As measured, CsSnS3 (P-1) has a band gap of 2.44 eV (triclinic).
Task: estimate the DD-r²SCANH with spin-orbit coupling result for triclinic CsSnS3 (#2).
Answer: calculated energy band gap 3.8 eV

Q: What does r²SCAN+rVV10 give for orthorhombic NbVO5 (#62)?
A: The calculated energy band gap is 2.3 eV.

Q: What does r²SCAN+rVV10 give for LiTlSe (P4/nmm)?
A: The calculated energy band gap is 0.9 eV.

When NaCu2O2 (Pnma) is measured, the optical gap is 2.25 eV (for light polarised along the Cu²⁺ chains, between 7 and 300 K, by spectroscopic ellipsometry, on a single crystal).
Task: estimate the r²SCAN+rVV10 result for NaCu2O2 (Pnma).
Answer: calculated energy band gap 1.0 eV

Task: estimate the G0W0 with spin-orbit coupling result for orthorhombic ordered Mg0.75Zn0.25S (#31).
Answer: calculated energy band gap 5.1 eV

Task: estimate the HSE06 result for rhombohedral Ac2Ge2Te (#166).
Answer: calculated energy band gap 0.0 eV

Task: estimate the evGW0 result for monoclinic YAl3N4 (#8).
Answer: calculated energy band gap 4.2 eV

Q: What does HSE06 give for orthorhombic EuGd3S4 (#47)?
A: The calculated energy band gap is 0.0 eV.